DFT (PBEsol) predicts that ZrSi$_7$C$_8$ (P3m1, no. 156) has a hole mass (harmonic mean over directions) of 0.295 m_e.

rev-vdW-DF2 gives ZrWS$_3$Se (P3m1, no. 156) (at 2 GPa) a volume of 19.9 Å³/atom.

DFT (r2SCAN) predicts that Mo$_2$TaN$_3$ (P$\bar{3}$m1, no. 164) (at 9 GPa) has a lattice constant a of 3.097 Å, a lattice constant c of 7.305 Å, a density of 11.35 g/cm³ and a mean distance to the nearest neighbour of 2.153 Å.

DFT-LDA predicts that CsCl-type FeSi (remark: without LO-TO splitting) has a highest zone-center phonon frequency of 333 cm-1. In the lab, FeSi (cubic B20, P213) shows a highest zone-centre phonon of 454 cm⁻¹ (single crystal, 4 K, far-infrared reflectivity).

GLLB-SC gives Hf4ZrO10 (C2/m) a calculated band gap of 6.55 eV.

AM05 gives cubic Laves phase Ni$_2$Ca a density of states within about 0.2 eV of the Fermi level of 0.944 states/eV per atom.

DFT (r2SCAN) predicts that HfSi$_3$O$_8$ (C2/m, no. 12) (remark: doubtful: it includes the strain energy of another functional's geometry) has a formation energy of -3.02 eV/atom.

DFT-LDA gives SnZnO$_2$ (P4/nmm, no. 129) (at 4 GPa) a volume of 15.5 Å³/atom.

DFT (r2SCAN) gives SnCuNi$_2$ (F$\bar{4}$3m, no. 216) (at 6 GPa) a volume of 12.6 Å³/atom. As measured, SnCuNi2 (Fm-3m) at ambient pressure has a volume of 13.05 Å³/atom (diffraction).

PW91 gives Al$_3$NAs$_2$ (I$\bar{4}$m2, no. 119) a volume of 18.5 Å³/atom.

DFT (PBEsol) gives AlGa$_3$SbAs$_3$ (Pm, no. 6) a mean distance from the Sb site to its 4 nearest neighbours of 2.608 Å.

DFT (PBEsol) predicts that In$_2$Sc$_2$YN$_5$ (Cm, no. 8) has a density of 6.425 g/cm³ and a mean distance to the nearest neighbour of 2.251 Å.

DFT (r2SCAN) gives La$_2$Si$_2$O$_7$ (P2$_1$/m, no. 11) (+1% biaxial strain in the (001) plane) a lowest optical phonon at the zone centre (negative if imaginary) of 56.78 cm⁻¹, a mean electronic relative permittivity of 3.135 and a long-wavelength refractive index (mean over directions) of 1.770. When unstrained La2Si2O7 (phase not stated) is measured, the refractive index is 1.752 (at 589 nm, least principal value).

BLYP gives Ta$_2$WHfSi$_4$ (Pm, no. 6) a density of states within about 0.2 eV of the Fermi level of 0.490 states/eV per atom.

DFT (PBE) predicts that ReTaS$_2$Te$_2$ (P3m1, no. 156) (+1.5% biaxial strain in the (0001) plane, other dimensions held) has a density of states within about 0.2 eV of the Fermi level of 0.833 states/eV per atom.

PET-OMAD-S (machine-learned potential) gives zircon VLuO$_4$ a volume of 12.9 Å³/atom. Measurements on VLuO4 (I41/amd) find a volume of 12.80 Å³/atom (298 K, diffraction).

DFT (PBEsol) predicts that SrTl (Pm-3m) (+2.4% biaxial strain in the (001) plane) has a density of 7.221 g/cm³, a mean distance to the nearest neighbour of 3.521 Å, a shortest distance from Tl to its first shell of neighbours of 3.521 Å, a longest distance from Tl to its first shell of neighbours of 3.521 Å and a strain normal to the (001) plane of -1.720 %.

hybrid DFT (HSE06) gives AgLiSe (F$\bar{4}$3m, no. 216) a calculated band gap of 1.27 eV.

WC gives TaNb2N3 (Immm) a density of states within about 0.2 eV of the Fermi level of 0.458 states/eV per atom.

r2SCAN+SOC predicts that Ta3Nb2VN6 (P3) (+2.4% biaxial strain in the (0001) plane, other dimensions held) has a density of states within about 0.4 eV of the Fermi level of 0.148 states/eV per atom.

DFT-LDA gives ordered Sc$_{0.5}$In$_{0.5}$N (R$\bar{3}$m, no. 166) (+3% biaxial strain in the (10-10) plane, other dimensions held) a calculated band gap of 1.56 eV.

DFT (PBEsol) predicts that TiSnPb$_2$O$_6$ (P4mm, no. 99) (-1% biaxial strain in the (001) plane) has a strain normal to the (001) plane of 1.578 %.

PET-OMAD-S+D3(BJ) (machine-learned potential) predicts that Ga$_4$TeSe$_2$S (R3m, no. 160) (+3% biaxial strain in the (0001) plane) has an energy relative to the unstrained cell of 13.57 meV/atom and a mean in-plane stress, positive in tension of 2.947 GPa.

DFT (PBEsol) gives Bi$_3$GaIn$_2$ (C222, no. 21) (+1.6% biaxial strain in the (100) plane) (remark: doubtful) an energy relative to the unstrained cell of 3.149 meV/atom.

DFT-LDA predicts that Ni$_2$CoSi$_6$ (Immm, no. 71) (+2% uniaxial strain along [010], other dimensions held) has a calculated band gap of 0.00 eV.

DFT (PBEsol) predicts that Ti$_3$C$_2$Ge (P6$_3$/mmc, no. 194) (-0.8% biaxial strain in the (0001) plane) has a volume of 11.9 Å³/atom.

SevenNet-0 (machine-learned potential) gives ScLuPCl (R3m, no. 160) a volume of 19.8 Å³/atom.

DFT (PBEsol) predicts that GeSi$_2$O$_6$ (C222, no. 21) (-0.75% uniaxial strain along [001]) has an energy relative to the unstrained cell of 0.206 meV/atom and a uniaxial stress, positive in tension of -0.578 GPa.

PBEsol+D3 predicts that GaIn$_3$PSb$_3$ (Pmm2, no. 25) (+0.75% biaxial strain in the (001) plane) has a calculated band gap of 0.00 eV.

HSE06@PBE predicts that GaNaSi$_2$O$_6$ (C2/c, no. 15) (+1.5% uniaxial strain along [100]) has a calculated band gap of 5.87 eV.

EAM (force field) predicts that Pd$_2$Co$_5$Pt (P3m1, no. 156) has a shear modulus (Hill average) of 60.86 GPa, a Young's modulus (Hill average) of 165.8 GPa, an elastic constant C11 of 283.8 GPa, an elastic constant C12 of 176.1 GPa, an elastic constant C13 of 142.3 GPa and an elastic constant C33 of 315.6 GPa.

DFT (PBE) gives WNbCN (P3m1, no. 156) (+2.25% biaxial strain in the (0001) plane, other dimensions held) a density of states within about 0.2 eV of the Fermi level of 0.157 states/eV per atom, a mean Fermi velocity of 3.063 10⁵ m/s, an energy relative to the unstrained cell of 26.60 meV/atom and a mean in-plane stress, positive in tension of 16.81 GPa.